First-principles data

compound & space group & system & theory & remark & result & measured \\
\hline
beta-carborundum (110) surface & - & 7.7 Å film, hydrogen-capped & PBE+D3 & - & conduction band minimum below the vacuum level 3.04 eV & - \\
C (carbon) & R-3m & 2D form, 5 layers & non-SCC DFTB+LJ (tight binding) & - & calculated band gap 0.00 eV & C (graphene, P6/mmm): band gap 0.26 eV (film, epitaxial monolayer on SiC, substrate-induced gap) \\
Cd6S3Se2Te & Cm & neutral Te self-interstitial (Te_{i}), 36-atom cell & DFT (PBEsol) & - & max. displacement of host atoms 1.618 angstrom & - \\
In2AlNAs2 (100) surface & Imm2 & 3.8 Å film & DFT (r2SCAN) & - & ionization energy 5.12 eV & - \\
SnS2 (stannic sulfide) & - & 2D form & PBE+D3(BJ) & - & conduction band minimum below the vacuum level 5.23 eV & - \\
SnS (stannous sulfide) & Pnma & (010) face, 4.0 Å film & rVV10 & - & ionization energy 5.24 eV & SnS (Pnma): ionisation energy 4.71 eV (single crystal, 300 K, XPS) \\
CsTlI2 (cesium thallium iodide) & P-3m1 & (10-10) face, 13.5 Å film & DFT (PBEsol) & doubtful: it includes the strain energy of another functional's geometry & E_surf 0.09 J m⁻² & - \\
LaAuO2 (lanthanum gold oxide) & R-3m & (11-20) face, 7.8 Å film & DFT (PBE) & - & ionization energy 4.32 eV & - \\
YInScAlO6 & R3 & - & MACE-MPA-0 (machine-learned potential) & - & stiffness matrix element C44 76.26 GPa; highest Γ-point phonon frequency of the simulation cell 634.3 cm-1; energy relative to the composition-weighted average of Y2ScAlO6 and In2ScAlO6 in their R3 forms 8.079 meV atom⁻¹; ν (Hill average) 0.288; polycrystalline longitudinal elastic wave velocity v_l 7.036 km s⁻¹; polycrystalline transverse sound velocity 3.837 km s⁻¹ & - \\
Sn2S2SeTe & P1 & - & vdW-DF2 & - & near-Fermi-level density of states (DOS, window half-width ≈ 0.4 eV) 0.270 states/eV per atom & - \\
IrPt3Si4 (iridium platinum silicide) & Pm & - & DFT (r2SCAN) & - & lattice constant a 5.512 angstrom; cell parameter along the b axis 3.595 angstrom; cell length c 5.989 angstrom; conventional unit-cell parameter β 90.37 deg & - \\
VSnO4 (vanadium tin oxide) & Cmmm & - & DFT (PBEsol) & - & lattice constant a 6.496 angstrom; cell parameter along the b axis 6.529 angstrom; cell length c 3.096 angstrom; crystal density 5.910 g/cm³; average nearest-neighbor distance 1.941 angstrom; minimum interatomic distance 1.891 angstrom & - \\
W3MoSe4Te4 & Pm & neutral W-on-Te antisite defect (WTe) (site 4 of 4), 24-atom cell, from the pure elements & DFT (PBEsol) & doubtful: it includes the strain energy of another functional's geometry & ΔE_f 4.02 eV & - \\
HfTiN2 (hafnium titanium nitride) & P4/nmm & - & DFT (PBE) & - & ΔH_f -1.73 eV per atom & - \\
GaAl2P3 (gallium aluminum phosphide) & Imm2 & (010) face, 5.8 Å film & DFT (PBE) & - & ionization energy 5.46 eV & - \\
CaMn5S6 (calcium manganese sulfide) & C2/m & (100) face, 16.6 Å film & DFT (PBE) & not the ground state & net magnetization 1.99 Bohr magnetons per atom & - \\
ZnSiO3 (zinc metasilicate) & C2/m & - & WC & doubtful & hole effective mass (harmonic mean over directions) 1.971 m_0 & - \\
WMo3S3Se5 & P3m1 & neutral W self-interstitial (W_{i}), 36-atom cell, from the pure elements & rev-vdW-DF2 & doubtful: it includes the strain energy of another functional's geometry & ΔE_f 4.67 eV & - \\
Rh (elemental rhodium) & - & (110) face, 4.0 Å film & DFT (PBE) & doubtful: it includes the strain energy of another functional's geometry & E_surf 2.36 J m⁻² & - \\
MnCo & P4/mmm & - & DFT (PBE) & - & V/N 10.5 Å^3/atom & - \\
PdSe2 (palladium diselenide) & Pa-3 & (010) face, 9.4 Å film & DFT (PBE) & doubtful: it includes the strain energy of another functional's geometry & E_surf 0.11 J m⁻² & - \\
monoclinic aluminum orthoniobate (100) surface & C2/m & 17.4 Å film & DFT (PBEsol) & - & E_surf 1.49 J m⁻² & - \\
SnBiSbS4 & R3m & - & rev-vdW-DF2 & - & lattice constant a 4.009 angstrom; cell length c 37.84 angstrom; crystal density 5.463 g/cm³; average nearest-neighbor distance 2.787 angstrom; average spacing between adjacent layers 12.61 angstrom & - \\
TiNbCN & I-4m2 & - & DFT (PBEsol) & - & lattice constant a 4.340 angstrom; cell length c 8.698 angstrom & - \\
monoclinic cobalt diantimonide & - & - & DFT (PBEsol) & - & lattice constant a 6.438 angstrom; cell parameter along the b axis 6.322 angstrom; cell length c 6.478 angstrom; crystal density 8.564 g/cm³; average nearest-neighbor distance 2.501 angstrom; conventional unit-cell parameter β 117.2 deg & a = 6.508, b = 6.388, c = 6.543 Å (powder, on the paper's own axes), density 8.34 g/cm³ (300 K) \\
Mo2S3Se & P21/m & 2D form, 1 layer & PBE+D3(BJ) & - & energy of cleavage 0.52 J m⁻² & - \\
SnCuO2 (tin copper oxide) & P4mm & 2D form, 2 layers & rVV10 & doubtful & near-Fermi-level density of states (DOS, window half-width ≈ 0.2 eV) 0.287 states/eV per atom & - \\
Na3CoO3 (sodium cobalt oxide) & I-43m & Zn-for-Co substitution (ZnCo), 1 in 4 & DFT (PBE) & - & total spin moment per cell 11 μB; highest spin magnetic moment among all atomic sites 2.428 μB & - \\
NbMoN2 (niobium molybdenum nitride) & P-6m2 & Mn-for-Mo substitution (MnMo), 1 in 9 & r²SCAN+rVV10 & - & substitutional energy -1.76 eV & - \\
Nb6InSn intermetallic & Pm-3 & - & DFT (PBEsol) & doubtful: the average over energy may be far from the value at the Fermi level itself, and can even change the other way & near-Fermi-level density of states (DOS, window half-width ≈ 0.4 eV) 1.213 states/eV per atom & - \\
NbC (columbium carbide) & F-43m & (110) face, 5.1 Å film & DFT (r2SCAN) & - & calculated band gap 0.00 eV & bulk NbC (phase not stated): band gap 0 eV (a metal, no gap) \\
Fe3PtNi8 intermetallic & Pmmm & - & EAM (force field) & - & bulk modulus B_0 169 GPa & - \\